2H delafossite CuAlO2, -0.8% biaxial strain in the (10-10) plane | MACE-MPA-0 (machine-learned potential) (remark: without LO-TO splitting) | top optical phonon: 778 cm⁻¹ [lab value: unstrained CuAlO2 (rhombohedral delafossite, R-3m): highest zone-centre phonon 767.2 cm⁻¹ (Raman spectroscopy)]
HfZr2TiO8 [P-42m], -1% biaxial strain in the (100) plane | r2SCAN meta-GGA (remark: without LO-TO splitting) | top optical phonon: 753 cm⁻¹